DFT results

| formula | symmetry | case | expt. | method | remark | result |
|---|---|---|---|---|---|---|
| BaPbS2 | Pm, no. 6 | - | - | r2SCAN | - | effective mass of electrons 0.33 m_0 |
| 1T-platinum disulphide | P-3m1, no. 164 | (10-10) in-plane biaxial strain of +1.5% | PtS2 (P-3m1): highest zone-centre phonon 343 cm⁻¹ (film, Raman) | HSE06+D3 | without LO-TO splitting | top zone-centre optical mode 349 1/cm |
| TaAgPtZn | I-4m2 | on the lattice of TaRhPtZn | - | optB86b-vdW | - | near-Fermi-level density of states (DOS, window half-width ≈ 0.2 eV) 0.376 states/eV per atom; avg. Fermi velocity v_F 2.885 10⁵ m/s |
| CuPt-ordered Ga2AsP | R3m | - | GaP0.5As0.5 (alloy, F-43m): smallest direct gap 2.04 eV (polycrystal, 1e+17 carriers per cm³, 300 K, electroreflectance) | HSE06 | - | calculated minimum vertical band gap 1.855 eV |
| Pb2SSe | I41/amd, no. 141 | - | - | PBEsol | - | formation energy from the elements -0.54 eV/atom |
| MgZn4Se4Te | Cm | - | - | PET-OMAD-S (machine-learned potential) | - | formation energy from the elements -0.71 eV/atom |
| CuZnAlSe3 | Cm, no. 8 | - | - | PBEsol | - | effective mass of electrons 0.10 m_0 |
| Ti2Ni | I4/mmm, no. 139 | (001) in-plane biaxial strain of +2.4% | - | WC | - | near-Fermi-level density of states (DOS, window half-width ≈ 0.2 eV) 0.757 states/eV per atom; avg. Fermi velocity v_F 3.447 10⁵ m/s |
| NiPtF6 | R-3, no. 148 | +1.5% (10-10) biaxial strain, out-of-plane dimension fixed | - | PBEsol+DMFT | - | largest lasting magnetic moment of any d shell in the paramagnetic regime 1.918 μB; max. instantaneous d moment 1.942 μB |
| Ta2NbRh | P4/mmm, no. 123 | - | - | r2SCAN-L | - | volume per atom 16.9 Å3/atom |
| calcium hafnium oxide (CaHfO3) | Imma, no. 74 | - | - | HSE06 | - | lattice parameter along the a axis 5.705 Å; unit-cell edge length b 7.954 Å; unit-cell parameter c 5.630 Å; crystal density 6.930 g/cm3; average nearest-neighbor distance 2.118 Å; shortest interatomic distance involving Hf 2.061 Å |
| Ca4P2IBr | P2/m, no. 10 | - | - | LDA (VWN) | doubtful | effective mass of electrons 0.46 m_0 |
| LiTcF6 | Fm-3m, no. 225 | - | - | SevenNet-0 (machine-learned potential) | - | longitudinal wave velocity of the polycrystalline aggregate 3.483 km/s; polycrystalline shear wave velocity 1.426 km/s; θ_D from elastic constants 194.0 K |
| Ge3As4 | Fd-3m, no. 227 | - | - | LDA | - | near-Fermi-level density of states (DOS, window half-width ≈ 0.4 eV) 0.528 states/eV per atom; C11 68.72 GPa; C12 70.28 GPa; C44 4.67 GPa; ω_max(Γ) of the simulation cell 223.5 1/cm |
| SrRu2O6 | P-31m, no. 162 | (0001) in-plane biaxial strain of -3% | unstrained SrRu2O6 (P-31m): band gap 0.4 eV (single crystal, 10 K, Ru L3 RIXS) | PBE0 | doubtful | calculated minimum vertical band gap 1.109 eV |
| yttrium digermanate (Y2Ge2O7) | C2/m, no. 12 | - | - | B3LYP+SOC | - | calculated minimum vertical band gap 6.207 eV |
| InNbO4 | I-4m2 | - | InNbO4 (P2/c): volume 11.96 Å³/atom (diffraction) | r2SCAN | - | volume per atom 14.0 Å3/atom |
| In3AlP3Bi | Cm, no. 8 | - | - | BLYP | doubtful: it includes the strain energy of another functional's geometry | formation energy from the elements -0.24 eV/atom |
| Cu3In | I4/mmm, no. 139 | lattice fixed to that of Cu3Al | - | MACE-MPA-0 (machine-learned potential) | without LO-TO splitting | top zone-centre optical mode 269 1/cm |
| ZnSi3 | P-6m2, no. 187 | - | - | PET-OMAD-S (machine-learned potential) | - | lowest q = 0 optical phonon frequency ν_opt (minus sign if imaginary) -76.37 1/cm |
| Sn4CGe3 | P-4m2, no. 115 | - | - | PET-OMat-S (machine-learned potential) | metallic, and in good metals electrons carry most of the heat; the lattice part leaves out scattering by electrons, so may be too high | directionally averaged lattice thermal conductivity κ_L at room temperature 13.39 W/mK; in-plane (⊥ c) lattice thermal conductivity at room temperature 14.53 W/mK; c-axis phonon thermal conductivity κ_ph at room temperature 11.12 W/mK; average κ_L at room temperature (isotopically pure) 14.35 W/mK |
| Lu3YO | Pm-3m | at 0.5 GPa | - | optB88-vdW | - | volume per atom 22.1 Å3/atom |
| AlIn2Se2P2 | C2/m | - | - | LDA | - | near-Fermi-level density of states (DOS, window half-width ≈ 0.2 eV) 0.429 states/eV per atom |
| SrAg2Al3 | P6/mmm | - | - | BEEF-vdW | - | near-Fermi-level density of states (DOS, window half-width ≈ 0.2 eV) 0.317 states/eV per atom |
| TiTaW4 | Cmmm, no. 65 | - | - | HSE06 | - | incompressibility 259 GPa |
| ZnAlBO4 | I-4, no. 82 | pressurized to 12 GPa | - | LDA | - | volume per atom 9.2 Å3/atom |
| CuSnBi | F-43m, no. 216 | pressurized to 4.5 GPa | - | GAM | - | lowest q = 0 optical phonon frequency ν_opt (minus sign if imaginary) 95.89 1/cm |
| LaZn3In | I4mm | - | - | SevenNet-l3i5 (machine-learned potential) | - | volume per atom 21.8 Å3/atom |
| rock salt sodium bromide | Fm-3m, no. 225 | uniaxial strain ε = -2% along [110] | unstrained NaBr (Fm-3m): band gap 7.1 eV | r2SCAN | - | calculated band gap E_g 5.00 eV |
| TiCoGe | P63/mmc | - | - | HSE06 | doubtful: a missing or small moment may come from starting with too little spin, or none | volume per atom 13.0 Å3/atom |
| Mg6NbV2Pb3 | C2/m, no. 12 | - | - | MACE-MPA-0 (machine-learned potential) | without LO-TO splitting | top zone-centre optical mode 251 1/cm |
| Zn2SnGeP4 | I-4, no. 82 | +2.4% [100]/[001] shear strain | - | HSE06 | - | calculated minimum vertical band gap 1.908 eV |